Calculations on Li2Lu2Pd2PbSi (space group R3m, no. 160) with r²SCAN yield a calculated lowest direct band-gap energy E_dir of 0.939 eV.
Calculations on SrMgAg2Au3 (space group C2, no. 5) with GGA-PBEsol yield a ΔHf of -0.45 eV atom⁻¹.
With HSE06+D3(BJ), we obtain for C26H18Se2 (space group P-1) (at 0.5 GPa) a volume of 10.0 A^3/atom. When C26H18Se2 (P-1) at ambient pressure is measured, the volume is 11.06 Å³/atom (292 K, diffraction).
With GGA-PBEsol, we obtain for Be2ZnCd2SSe4 (space group Cc, no. 9) (P1 order with 58% unlike pairs) a me* of 0.15 m_0.
With GGA-PBEsol, we obtain for Hf3Cr5 (space group Cmmm, no. 65) (remark: doubtful) a calculated energy band gap of 0.00 eV.
Calculations on MnCo2PtNi4 (space group P4/mmm) with HSE yield a net spin moment of 1.49 μ_B/atom.
With GGA-PBEsol, we obtain for PuSb (plutonium monoantimonide) (space group P4/mmm, no. 123) a net spin moment of 2.91 μ_B/atom. Experiment gives PuSb (Fm-3m) a net moment of 0.335 μB/atom (by magnetisation measurements).
With SCAN, we obtain for Pb3HgTe4 (space group P4/mmm, no. 123) (at 8 GPa) (remark: doubtful: the average over energy may be far from the value at the Fermi level itself, and can even change the other way) a density of states N(E) averaged over approximately EF ± 0.2 eV of 0.278 states/eV per atom.
With HSE, we obtain for Li3BiO4 (space group I-43m, no. 217) (on the lattice of Li3NbO4) an average nearest-neighbor distance of 1.925 Å and a mean distance d_avg of the 3 nearest atoms from the Bi site of 1.974 Å.
With MS0, we obtain for CsGeBiI6 (space group P312) a calculated lowest direct band-gap energy E_dir of 2.736 eV.
Calculations on CaCu2O3 (space group Pmmn) (-0.5% biaxial strain in the (001) plane) with PBEsol+DMFT yield a largest paramagnetic-state d-shell local moment at long times of 0.819 μ_B and a max. instantaneous d moment of 0.929 μ_B.
With GGA-PBEsol, we obtain for Zn2InSb2 (space group I4/mmm, no. 139) (+2.4% biaxial strain in the (110) plane) a volume of 24.2 A^3/atom.